LaS2 (Immm) by MACE-MPA-0+D3(BJ) (machine-learned potential) => atomic volume 25.6 Å³/atom; vs measured: LaS2 (Pnma): volume = 22.93 Å³/atom (diffraction)
BaAg2Al (R-3m) by r2SCAN => atomic volume 26.9 Å³/atom
In2SbAsSn2S2 (Pm) by PBEsol => atomic volume 28.1 Å³/atom
Lu3TeSe2H3 (R32) by r2SCAN => atomic volume 16.6 Å³/atom
CuNbO3 (R-3) by r2SCAN => atomic volume 11.4 Å³/atom; vs measured: CuNbO3 (C2/m): volume = 13.54 Å³/atom (diffraction)
SnSi (P21) by HSE06 => atomic volume 24.1 Å³/atom
Cs4AuBr3 (Cmmm) by vdW-DF2 => atomic volume 49.5 Å³/atom
Sn2Ca3BaSb4 (C2) by PBEsol => atomic volume 30.1 Å³/atom
In2AgSr (R-3m) by PBEsol => atomic volume 27.5 Å³/atom
Pt3Al (P4/mbm) by TM => atomic volume 14.5 Å³/atom
SnC (R-3m) by LDA => atomic volume 15.7 Å³/atom
Ni2ZrSc (Fm-3m) by PBEsol => atomic volume 15.5 Å³/atom